Simulation summary

| Formula | Space group | Theory | Cell volume per atom [Å3/atom] | experiment |
|---|---|---|---|---|
| ZrAs | Fm-3m, no. 225 | DFT (r2SCAN) | 20 | ZrAs (P63/mmc): volume = 20.16 Å³/atom (diffraction) |